Calculated properties

With r²SCAN, we obtain for the Nb-Ru compound NbRu3 (space group I4/mmm) (-1.2% uniaxial strain along [001]) a mean strain normal to the load axis of 0.436 %.
With PET-OMat-S (machine-learned potential), we obtain for the Cr-Ir-Pt compound Cr2Ir3Pt3 (space group Fmmm) a modulus of rigidity (Hill average) of 140.7 GPa, a Young's modulus E in the Hill approximation of 348.2 GPa, a ν_VRH of 0.237, a polycrystalline longitudinal elastic wave velocity vl of 4.719 km/s, an aggregate shear-wave velocity VS of 2.771 km/s and a ΘD (elastic) of 376.4 K.
With r²SCAN, we obtain for LaScOS2 (space group P4/nmm) a ρ_calc of 4.305 g cm⁻³, a mean nearest-neighbour distance of 2.408 Å, a cell length a of 3.899 Å, a cell parameter along the c axis of 13.40 Å and an average distance from the S site to its first coordination shell of 2.686 Å.
Calculations on BaCe4Y4 (space group I4/mmm) with r²SCAN (remark: without LO-TO splitting) yield a top zone-centre optical mode of 134 1/cm.
Calculations on the yttrium silicide Y3Si (space group R-3m) with WC yield an electronic DOS in a window of about ±0.2 eV centered on the Fermi energy of 1.736 states/eV per atom and an avg. Fermi velocity vF of 1.992 10⁵ m/s.
Calculations on V4CoNi3Si4 (space group Pmm2) (at 6 GPa) with r²SCAN yield an electronic DOS in a window of about ±0.4 eV centered on the Fermi energy of 0.549 states/eV per atom.
Calculations on the strontium scandium oxide Sr3Sc2O7 (space group I4/mmm) with MACE-MPA-0 (machine-learned potential) yield a bulk modulus K of 107 GPa.
Calculations on the Mn-Cu-Al compound MnCu4Al5 (space group P4/mmm) with r²SCAN (remark: doubtful) yield an electronic DOS in a window of about ±0.2 eV centered on the Fermi energy of 0.269 states/eV per atom.
With GLLB-SC, we obtain for the magnesium cadmium zinc selenide MgCd3Zn2Se6 (space group Cm) (-1.5% biaxial strain in the (001) plane, other dimensions held) a calculated direct gap Eg,dir of 2.040 eV.
With LDA, we obtain for C30H16N9 (space group P-1) a total magnetic moment per atom of 0.0 μB per atom.
With optB86b-vdW, we obtain for the Pd-Cu-In compound Pd3CuIn2 (space group P3m1) (remark: doubtful: it includes the strain energy of another functional's geometry) a formation energy per atom of -0.1 eV atom⁻¹.
Calculations on HgSbAs (space group P3m1) with PBEsol+D3 yield an electronic DOS in a window of about ±0.2 eV centered on the Fermi energy of 0.295 states/eV per atom.
With GGA-PBEsol, we obtain for the Y-Ni-Pd-Ga compound Y2NiPdGa (space group Imm2) (on the lattice of Y2NiPdSi) a calculated band gap Eg of 0.0 eV.
Calculations on paramontroseite vanadium(IV) oxide (-2.4% biaxial strain in the (010) plane) with optB88-vdW yield a total magnetic moment per atom of 0.3 μB per atom.
With WC, we obtain for the Nb-Pt-Pb compound NbPtPb (space group P-62m) an electronic DOS in a window of about ±0.2 eV centered on the Fermi energy of 1.043 states/eV per atom.
With r²SCAN, we obtain for the zinc vanadium selenide Zn2VSe4 (space group I-4) (+2.4% biaxial strain in the (001) plane) an out-of-plane strain normal to (001) of -2.556 %.
Calculations on Sc2Cu2Al2InSn (space group Cmmm) with r²SCAN yield a calculated band gap Eg of 0.0 eV.
Calculations on the terbium platinum phosphide TbPtP (space group F-43m) with PET-OMat-S (machine-learned potential) yield a modulus of rigidity (Hill average) of 15.33 GPa, a Young's modulus E in the Hill approximation of 44.07 GPa, a C11 of 161.5 GPa, a C12 of 96.39 GPa, a C44 of 8.76 GPa and a ν_VRH of 0.438.
With BEEF-vdW, we obtain for the Ti-Nb-Mo compound TiNb2Mo3 (space group Cmmm) (+1.5% biaxial strain in the (010) plane) an atomic volume of 17 Å³ per atom.
Calculations on CaZn2O3 (space group Immm) with HSE06 yield a cell length a of 3.168 Å, a cell length b of 4.253 Å, a cell parameter along the c axis of 10.31 Å, a ρ_calc of 5.233 g cm⁻³, a mean nearest-neighbour distance of 2.064 Å and a min. O–1NN distance of 1.935 Å.
Calculations on the Ag-Ni-In compound AgNi8In3 (space group R3m) (at 5 GPa) with r²SCAN yield a (V − V0)/V0 of -2.869 %.
With LDA, we obtain for BiNO2F6 (space group Cmmm) (remark: doubtful: it relaxed to a cell whose proportions differ from the given one's by over 8%) a reciprocal of the direction-averaged inverse hole effective mass of 3.219 m0.
With LDA, we obtain for UAsSe (space group I4/mmm) a total magnetic moment per atom of 0.6 μB per atom. Experimentally, UAsSe (P4/nmm) has a saturation moment per atom of 0.43 μB (4.2 K, spontaneous moment from easy-axis magnetisation).
With HSE06+D3, we obtain for 3R-MoSe2 (space group R3m) (-2% uniaxial strain along [0001]) a cell length a of 3.269 Å, a cell parameter along the c axis of 19.23 Å, a ρ_calc of 7.108 g cm⁻³, a mean nearest-neighbour distance of 2.505 Å, a min. Se–1NN distance of 2.505 Å and a longest Se–X distance (X = first-shell neighbor) of 2.506 Å. In the lab, unstrained MoSe2 (3-layer polytype, R3m) shows a = 3.292, c = 19.392 Å (powder). In the lab, unstrained MoSe2 (hexagonal, P63/mmc) shows a density of 6.9 g/cm³ (298 K).